compound	symmetry	system	theory	result	expt.
ZnGa2Se4	Fd-3m	-	DFT-PBEsol	volume 22 Å³/atom	-
CF5NS2	P-1	-1% biaxial strain in the (100) plane	HSE06+D3	computed smallest direct gap 4.821 eV	-
ordered Cd0.75Hg0.25S	R3m	+3% biaxial strain in the (11-20) plane, other dimensions held	DFT-HSE06	onset of strong absorption (10 per μm) 2.827 eV; reflectance at 589 nm 19.20 %; refractive index at 589 nm 2.504; extinction coefficient at 589 nm 0.344; refractive index at 193 nm 2.653; extinction coefficient at 193 nm 1.383	-
Cu4Ag3Sn3	P3m1	-1.5% biaxial strain in the (0001) plane	DFT-r2SCAN	lattice constant a 4.128 Å; lattice constant c 12.53 Å; density 8.387 g/cm³; mean distance to the nearest neighbour 2.566 Å; shortest distance from Cu to its first shell of neighbours 2.429 Å; longest distance from Cu to its first shell of neighbours 2.755 Å	-
Pb8S5Se3	Cm	Cm order with 42% unlike pairs	DFT-r2SCAN	lattice constant a 18.66 Å; lattice constant b 4.279 Å; lattice constant c 14.20 Å; density 7.698 g/cm³; mean distance to the nearest neighbour 2.993 Å; β of the conventional cell 128.5 °	-
Ga2Y3N5	C2/m	-	DFT-HSE06	computed smallest direct gap 2.877 eV	-
BaSrTi2O6	P4mm	+1.6% biaxial strain in the (001) plane, other dimensions held	rev-vdW-DF2	computed smallest direct gap 2.201 eV	BaSrTi2O6 (alloy, Pm-3m): smallest direct gap 3.96 eV (film, optical transmittance)
CoPb2	C2/m	-	DFT-PBEsol	volume 21 Å³/atom	-